DFT results

Within DFT-HSE06, monoclinic Pd2Pb2SeS (space group Pc) (2 + 2 superlattice) is found to have a calculated band gap E_g of 0.00 eV.
Within evGW@r2SCAN, Zn2SSe (space group I-42d) is found to have a calculated band gap E_g of 3.38 eV.
orthorhombic La2NiPtGe4 (space group Amm2) (1 + 1 superlattice) was studied in HSEsol, where its calculated band gap E_g equals 0.00 eV.
Zr2NbVC2N2 (space group P2/m) (2 + 2 superlattice) was studied in r2SCAN-L, where its calculated band gap E_g equals 0.00 eV.
Within DFT-r2SCAN, tetragonal TaVMo2Mn2Ge2 (space group P-4m2) (2 + 2 superlattice) (remark: doubtful) is found to have a calculated band gap E_g of 0.00 eV.
Within PBEsol+DMFT, trigonal V2Cr2GaSnC2 (space group P-3m1) (2 + 2 superlattice) is found to have a calculated band gap E_g of 0.00 eV.
Within DFT-PBEsol, hexagonal TiPtIn (space group P6_3/mmc) is found to have a calculated band gap E_g of 0.00 eV.
Within GLLB-SC, a free-standing 2D crystal of CdBr2 (two layers, turned 180°, Br over Cd) is found to have a calculated band gap E_g of 5.19 eV.
Within DFT-HSE06, tetragonal PbZnSbF (space group P4/nmm) is found to have a calculated band gap E_g of 0.00 eV.
ZrNbMo2Ge2 (space group Pmn21) was studied in DFT (LDA), where its calculated band gap E_g equals 0.00 eV.
monoclinic La2Se3 (space group P2_1/m) was studied in QSGW, where its calculated band gap E_g equals 1.77 eV. Measurements on La2Se3 (I-43d) find a band gap of 2.3 eV.
rhombohedral HoCsSe2 (space group R-3m) was studied in DFT-PBEsol (remark: doubtful), where its calculated band gap E_g equals 0.16 eV.
Within DFT-r2SCAN, AgAu (space group P4/mmm) (3 + 3 superlattice) is found to have a calculated band gap E_g of 0.00 eV.
tetragonal RuIn2 (space group P4/mmm) was studied in DFT-r2SCAN, where its calculated band gap E_g equals 0.00 eV.
HfZrO4 (space group P21) (2 + 2 superlattice) was studied in DFT-HSE06, where its calculated band gap E_g equals 5.27 eV.
Within DFT-HSE06, 3R-WSe2 is found to have a calculated band gap E_g of 1.54 eV. Experimentally, WSe2 (phase not stated) has a band gap of 1.2 eV (multilayer, approximate).
A free-standing 2D crystal of Mg2Ga2S5 (two layers, turned 180°, S over S) was studied in HISS, where its calculated band gap E_g equals 3.00 eV.
Within DFT-HSE06, Ba2Co3Rh3Pb4 (space group P6/mmm) (1 + 1 superlattice) is found to have a calculated band gap E_g of 0.00 eV.
Within DFT-HSE06, chalcopyrite-type ZnSiP2 is found to have a calculated band gap E_g of 2.03 eV. Measurements on it find a band gap of 2.1 eV (chalcopyrite).
Within DFT-HSE06, tetragonal Au2Ga (space group I4/mmm) is found to have a calculated band gap E_g of 0.00 eV.
cubic YGa2 (space group Fd-3m) was studied in r2SCAN+SOC, where its calculated band gap E_g equals 0.00 eV. Measurements on YGa2 (C32, P6/mmm) find a band gap of 0 eV (a metal, no gap).
rhombohedral Cu3Ag3In2 (space group R-3m) (1 + 1 superlattice) was studied in WC, where its calculated band gap E_g equals 0.00 eV.
orthorhombic ZrI2Cl (space group Ama2) was studied in vdW-DF, where its calculated band gap E_g equals 0.00 eV.
monoclinic LaAlTeSe (space group Pm) (1 + 1 superlattice) was studied in DFT-HSE06, where its calculated band gap E_g equals 0.79 eV.
Within AM05, Zn2VS4 (space group I-4) is found to have a calculated band gap E_g of 0.00 eV.
A free-standing 2D crystal of Sb2S2Te (two layers, turned 180°, S over S) was studied in HSE12s, where its calculated band gap E_g equals 1.37 eV.
Within DFT-HSE06, RbTlF2 (space group Pmma) (4 + 4 superlattice) is found to have a calculated band gap E_g of 2.70 eV.
Within vdW-DF2, monoclinic Ba2SrMgSe4 (space group P2/m) is found to have a calculated band gap E_g of 2.05 eV.
Within HSE06+D3(BJ), a free-standing 2D crystal of ordered In0.5Ga0.5Se (two layers, parallel, Se over Se) is found to have a calculated band gap E_g of 2.06 eV.
ZrGeO4 (space group Cmmm) was studied in DFT-HSE06, where its calculated band gap E_g equals 3.13 eV.
Within OFR2, tetragonal UAsS (space group P4/nmm) is found to have a calculated band gap E_g of 0.00 eV. In experiments on it, the band gap is 0 eV (a metal, no gap).
rhombohedral Ta2Rh2Cu2Ni3Pt3 (space group R3m) (2 + 2 superlattice) was studied in DFT-r2SCAN, where its calculated band gap E_g equals 0.00 eV.